Within DFT-HSE06, B2 MnPd (Pm-3m) (-1.2% biaxial strain in the (001) plane) (remark: not the ground state) is found to have a calculated band gap of 0.0 eV. In the lab, unstrained MnPd (P4/mmm) shows a band gap of 0 eV (metallic, no gap).

Rh2NiAl3 (P4/mmm) was studied in DFT-PBEsol, where its density of states within about 0.4 eV of the Fermi level equals 0.391 states/eV per atom.

TiTa3Si2 (Fmm2) was studied in BEEF-vdW, where its formation energy equals -0.6 eV per atom.

Within MACE-MPA-0 (machine-learned potential), zirconium monotelluride (I4_1md) is found to have a volume of 24 Å³ per atom. When ZrTe (P-6m2) is measured, the volume is 23.63 Å³/atom (diffraction).

Ta2MoSi2 (P4/mbm) was studied in DFT-r2SCAN, where its density of states within about 0.2 eV of the Fermi level equals 0.516 states/eV per atom.

Mo4S2Se5Te (P3m1) was studied in r²SCAN+rVV10, where its density equals 6.556 g/cm³, its mean distance to the nearest neighbour equals 2.517 Å, its lattice constant a equals 3.309 Å, its lattice constant c equals 25.93 Å and its mean distance from the Mo site to its 6 nearest neighbours equals 2.539 Å.

magnesium telluride (R3m) (-0.5% biaxial strain in the (0001) plane) was studied in DFT-PBEsol, where its lowest optical phonon at the zone centre (negative if imaginary) equals 32.65 cm⁻¹, its mean lattice thermal conductivity at 300 K equals 7.378 W/(m K), its lattice thermal conductivity across the c axis at 300 K equals 7.333 W/(m K), its lattice thermal conductivity along the c axis at 300 K equals 7.469 W/(m K) and its mean lattice thermal conductivity at 300 K with a single isotope of each element equals 7.573 W/(m K).

Hf4BN3 (Pm-3m) was studied in OFR2, where its formation energy equals -1.7 eV per atom.

Within MACE-MPA-0 (machine-learned potential), SrCa3Sn2O8 (Pm) is found to have a volume of 14 Å³ per atom.

Within r²SCAN+rVV10, PbZnSSe (P6_3mc) (at 1 GPa) is found to have a volume of 25 Å³ per atom.

Within DFT-HSE06, MgTaPt2 (P4/mmm) is found to have a density of states within about 0.4 eV of the Fermi level of 0.299 states/eV per atom.

Within DFT-HSE06, MgPbSn2Te4 (P2/m) is found to have a formation energy of -0.5 eV per atom.